[GGA-PBEsol] Mg₂PBr in R3m, No. 160: volume = 27 Å³/atom
[GGA-PBEsol] Zn2As2O7 in C2/m, +1% biaxial strain in the (010) plane: electron effective mass = 0.27 m_e
[GGA-PBEsol] Ba2PbSnO6 in P4/mmm, +1.5% uniaxial strain along [100], other dimensions held (remark: doubtful): density of states within about 0.2 eV of the Fermi level = 0.060 states/eV per atom
[GGA-PBE] SnSe₂ (tin selenide), sheet (remark: without LO-TO splitting): highest zone-center phonon = 253 cm-1
[PET-OMat-S+D3(BJ) (machine-learned potential)] gamma-Si₃N₄: formation energy = -1.2 eV/atom [experimental value: formation enthalpy -776 kJ/mol (powder, oxide melt drop solution calorimetry)]
[MACE-MPA-0 (machine-learned potential)] Mg in Im-3m: volume = 23 Å³/atom [experimental value: Mg (P63/mmc): volume 23.24 Å³/atom (diffraction)]
[r²SCAN] Na₂SnWO₆ (sodium tin tungsten oxide) in R3̄, No. 148: volume = 12 Å³/atom
[PBE+U] Na₃CoP₂O₈ in C2/c, No. 15: largest spin moment on one atom = 3.130 μB